{"formula": "AlB2N3", "sg": "Cm, #8", "case": "external pressure of 3 GPa", "xc": "rev-vdW-DF2", "volume [Å³/atom]": 8.9}
{"formula": "In4Al2P5As", "sg": "P3m1", "case": "-1.6% biaxial strain in the (0001) plane", "xc": "PET-OMAD-S (machine-learned potential)", "energy relative to the unstrained cell [meV/atom]": 5.556, "mean in-plane stress, positive in tension [GPa]": -2.324}
{"formula": "UCo2Ge2", "sg": "I4/mmm, #139", "case": "+2.4% equibiaxial strain in (001), other strain components zero", "xc": "DFT (LDA)", "remark": "doubtful: the run may have ended in a false, metastable or unconverged electronic or spin state", "density of states within about 0.2 eV of the Fermi level [states/eV per atom]": 2.127, "spin polarisation near the Fermi level [%]": -14.84, "largest spin moment on one atom [μB]": 0.729, "energy relative to the unstrained cell [meV/atom]": 24.79, "mean in-plane stress, positive in tension [GPa]": 8.148}
{"formula": "Si-III", "case": "ε = +3% along [110], all other strain components zero", "xc": "TM", "energy relative to the unstrained cell [meV/atom]": 8.908, "uniaxial stress, positive in tension [GPa]": 5.249}
{"formula": "MoRu2", "sg": "C2/m", "case": "+3% uniaxial strain along [100], other dimensions held", "xc": "DFT (r2SCAN)", "mean distance to the nearest neighbour [Å]": 2.663, "shortest distance from Ru to its first shell of neighbours [Å]": 2.654, "longest distance from Ru to its first shell of neighbours [Å]": 2.884}
{"formula": "KCoC4O4", "sg": "I-4", "xc": "BEEF-vdW", "remark": "doubtful: it includes the strain energy of another functional's geometry", "formation energy [eV/atom]": -0.92}
{"formula": "Sb", "sg": "Im-3m", "xc": "MN15-L", "density of states within about 0.2 eV of the Fermi level [states/eV per atom]": 0.611, "mean Fermi velocity [10⁵ m/s]": 14.59}
{"formula": "MgLa3O", "sg": "Pm-3m, #221", "case": "+1% [001] uniaxial strain", "xc": "hybrid DFT (HSE06)", "density of states within about 0.2 eV of the Fermi level [states/eV per atom]": 0.555}
{"formula": "Hf3Zr2VN6", "sg": "P3m1, #156", "case": "(0001)-plane biaxial strain: +2%", "xc": "PBEsol+DMFT", "largest lasting moment of a d shell in the paramagnet [μB]": 1.201, "largest instantaneous moment of a d shell [μB]": 2.053, "mass enhancement of the quasiparticles": 1.893}
{"formula": "Sn2C13Si", "sg": "P3m1", "xc": "PET-OMat-S (machine-learned potential)", "lowest optical phonon at the zone centre (negative if imaginary) [cm⁻¹]": 44.55}
{"formula": "Nb4CoPt3Al4", "sg": "Pm, #6", "case": "-2.4% [010] uniaxial strain", "xc": "DFT (PBEsol)", "density of states within about 0.4 eV of the Fermi level [states/eV per atom]": 0.603, "energy relative to the unstrained cell [meV/atom]": 2.068, "uniaxial stress, positive in tension [GPa]": -1.734}
{"formula": "KInBr3", "sg": "R3, #146", "xc": "r²SCAN+D3(BJ)", "hole mass (harmonic mean over directions) [m_e]": 1.152}
{"formula": "MnPd8", "sg": "I4/mmm, #139", "case": "(110)-plane biaxial strain: -1.5%", "xc": "HSE12", "magnetic moment [μB/atom]": 0.81}
{"formula": "KLa2MnO5", "sg": "Immm, #71", "case": "parallel (FM) spin order", "xc": "AM05", "density of states within about 0.4 eV of the Fermi level [states/eV per atom]": 0.191, "spin polarisation near the Fermi level [%]": 85.80, "largest spin moment on one atom [μB]": 3.601}
{"formula": "W2MoS4Te2", "sg": "Cm, #8", "case": "+2% [010] uniaxial strain", "xc": "r²SCAN+D3(BJ)", "hole mass (harmonic mean over directions) [m_e]": 0.791, "energy relative to the unstrained cell [meV/atom]": 4.453, "uniaxial stress, positive in tension [GPa]": 3.501}
{"formula": "MgAg4Sn", "sg": "F-43m, #216", "xc": "DFT (PBEsol)", "density [g/cm³]": 8.371, "mean distance to the nearest neighbour [Å]": 2.873, "lattice constant a [Å]": 7.696, "mean distance from the Mg site to its 16 nearest neighbours [Å]": 3.226}
{"formula": "YRh6Ge4", "sg": "P-6m2, #187", "xc": "rMS-RPBEl", "remark": "doubtful: it includes the strain energy of another functional's geometry", "formation energy [eV/atom]": -0.82}
{"formula": "Sr2Ir2GeSi", "sg": "P4mm, #99", "xc": "hybrid DFT (HSE06)", "density of states within about 0.2 eV of the Fermi level [states/eV per atom]": 0.381}
{"formula": "MnCu3Zn4", "sg": "P4/mmm, #123", "case": "(100)-plane biaxial strain: +0.75%", "xc": "MS1", "magnetic moment [μB/atom]": 0.35}
{"formula": "SrNiSb2O6", "sg": "R3, #146", "xc": "PET-OMat-S (machine-learned potential)", "remark": "without LO-TO splitting", "highest zone-center phonon [cm-1]": 676}
{"formula": "pyrite-type SiN2", "case": "(001)-plane biaxial strain: +2.4%", "xc": "mBJ", "electron effective mass [m_e]": 0.61}
{"formula": "L21 MnFe2Si", "case": "(001)-plane biaxial strain: -1.5%", "xc": "MACE-MPA-0 (machine-learned potential)", "energy relative to the unstrained cell [meV/atom]": 4.361, "mean in-plane stress, positive in tension [GPa]": -4.262}
{"formula": "TiSe2", "sg": "R-3m, #166", "case": "(0001)-plane biaxial strain: +2.4%", "xc": "r²SCAN+D3(BJ)", "remark": "doubtful: the average over energy may be far from the value at the Fermi level itself, and can even change the other way", "density of states within about 0.2 eV of the Fermi level [states/eV per atom]": 0.168}
{"formula": "Pb3ZnS4", "sg": "P4/mmm", "xc": "DFT (r2SCAN)", "density [g/cm³]": 6.845, "mean distance to the nearest neighbour [Å]": 2.637, "lattice constant a [Å]": 4.147, "lattice constant c [Å]": 11.50, "mean distance from the Zn site to its 6 nearest neighbours [Å]": 2.757}
{"formula": "PbCd2SSe2", "sg": "Cm, #8", "xc": "hybrid DFT (HSE06)", "calculated band gap [eV]": 2.36}
{"formula": "K4RuO4", "sg": "C2/m, #12", "xc": "DFT (r2SCAN)", "volume [Å³/atom]": 18.7}
{"formula": "BaCdAsF", "sg": "P4/nmm, #129", "case": "+0.75% [001] uniaxial strain", "xc": "DFT (PBEsol)", "electron effective mass [m_e]": 0.25}
{"formula": "Fe2CoNiB4", "sg": "Amm2, #38", "case": "(010)-plane biaxial strain: +1%", "xc": "PET-OMat-S (machine-learned potential)", "volume [Å³/atom]": 8.0}
{"formula": "Y2CoCrO6", "sg": "R-3, #148", "xc": "hybrid DFT (HSE06)", "remark": "doubtful", "electron effective mass [m_e]": 1.25}
{"formula": "Fe3Sn", "sg": "Pm-3n, #223", "xc": "DFT (r2SCAN)", "density of states within about 0.2 eV of the Fermi level [states/eV per atom]": 0.348, "spin polarisation near the Fermi level [%]": -36.64, "largest spin moment on one atom [μB]": 2.840, "observed": "Fe3Sn (P63/mmc): ordered moment 2.2 μB (for Fe, saturation magnetisation)"}
{"formula": "O", "sg": "C2/m, #12", "case": "external pressure of 3 GPa", "xc": "PBEsol+D3(BJ)", "volume [Å³/atom]": 9.9}
{"formula": "Sc8TeSe3", "sg": "I4mm, #107", "case": "lattice fixed to that of Sc8TeS3", "xc": "DFT (r2SCAN)", "mean distance to the nearest neighbour [Å]": 2.731, "mean distance from the Se site to its 6 nearest neighbours [Å]": 2.784}